{"formula": "TiSnO4(130) slab", "sg": "No. 65", "xc": "r2SCAN+U", "surface energy γ [J/m2]": 1.34}
{"formula": "Hf2MoTl(001) slab", "sg": "No. 123", "xc": "RPBE", "DFT (RPBE) adsorption energy for N* [eV]": -2.33}
{"formula": "HfZrN2", "sg": "No. 166", "xc": "r2SCAN+rVV10", "net magnetic moment μ [Bohr magnetons per atom]": 0.00}
{"formula": "HfZr3O", "sg": "No. 221", "xc": "r2SCAN+rVV10", "formation energy per atom [eV atom⁻¹]": -1.21}
{"formula": "half-Heusler LiMgSb", "xc": "r2SCAN", "lowest formation energy of an A_B + B_A antisite defect pair [eV]": 0.32}
{"formula": "Lu2Hf2O7 pyrochlore", "xc": "DD-r2SCANH with spin-orbit coupling", "calculated E_gap [eV]": 5.13}
{"formula": "ScHf5N4", "sg": "No. 12", "case": "dilute limit of Ru doping", "xc": "r2SCAN", "solution energy of Ru on the Hf site [eV]": 1.80, "heat of solution of ruthenium on the hafnium sublattice at the solubility limit [eV]": 3.40, "ΔV per Ru-for-Hf substitution [Å^3]": -6.3}
{"formula": "CaAl2O4", "sg": "No. 91", "xc": "an estimate of Ce³⁺'s light (PBEsol ΔSCF and a learned potential's force constants)", "estimated Ce³⁺ Stokes shift [eV]": 0.24, "estimated FWHM of each of the two Ce³⁺ emission bands at 300 K [meV]": 211}
{"formula": "Tl5CeS4", "sg": "No. 12", "xc": "r2SCAN", "V/N [A^3/atom]": 30.6}
{"formula": "In2V2O7", "sg": "No. 12", "xc": "r2SCAN+U", "elastic shear modulus [GPa]": 47, "Young modulus [GPa]": 126}
{"formula": "Cu2AgSn(11-20) slab", "sg": "No. 194", "case": "slab: large", "xc": "r2SCAN", "H2O adsorption energy (r2SCAN) [eV]": -0.36, "NH3 adsorption energy (r2SCAN) [eV]": -0.68, "H2O adsorption energy minus NH3 adsorption energy with the r2SCAN meta-GGA functional [eV]": 0.322}
{"formula": "Cs2CoO3", "sg": "No. 64", "xc": "r2SCAN", "surface oxygen vacancy formation energy [eV]": 1.94}
{"formula": "Ni2ZrGe(10-12) slab", "sg": "No. 194", "xc": "r2SCAN", "H2O adsorption energy (r2SCAN) [eV]": -1.13, "NH3 adsorption energy (r2SCAN) [eV]": -1.30, "H2O adsorption energy minus NH3 adsorption energy with the r2SCAN meta-GGA functional [eV]": 0.167}
{"formula": "ZrNbC2", "sg": "No. 166", "measured": "Zr0.5Nb0.5C (alloy, Fm-3m): Young's modulus = 451 GPa (before irradiation)", "xc": "r2SCAN", "elastic shear modulus [GPa]": 198, "Young modulus [GPa]": 477}
{"formula": "AgZn3GaSe5", "sg": "No. 1", "xc": "DD-r2SCANH with spin-orbit coupling", "DD-r²SCANH E_g(min. direct) − E_g(fundamental) [eV]": 0.00}
{"formula": "Fe53Ni", "sg": "No. 155", "xc": "r2SCAN", "V/N [A^3/atom]": 12.2}
{"formula": "Ti3NbC2", "sg": "No. 166", "xc": "LDA", "K_0 [GPa]": 172}
{"formula": "Al4SnC4", "sg": "P63mc", "xc": "G₀W₀@r2SCAN", "quasi-particle gap from single-shot GW [eV]": 1.62}
{"formula": "Y8CN3", "sg": "No. 166", "xc": "r2SCAN+rVV10", "formation energy per atom [eV atom⁻¹]": -1.07}
{"formula": "Nd11Ir4In9(010) slab", "sg": "No. 65", "xc": "r2SCAN", "work function [eV]": 2.47}
{"formula": "RuCd3Zn4Sn8Sb16", "sg": "No. 82", "xc": "HSE06", "calculated E_gap [eV]": 0.00}
{"formula": "Dy2BiFeO7", "sg": "No. 74", "xc": "r2SCAN+U", "V/N [A^3/atom]": 12.7}
{"formula": "SrNi7Al16O32", "sg": "No. 5", "xc": "r2SCAN+U", "elastic shear modulus [GPa]": 63, "Young modulus [GPa]": 171}
{"formula": "ScPt2Si(131) slab", "sg": "No. 63", "xc": "r2SCAN+rVV10", "work function [eV]": 4.35}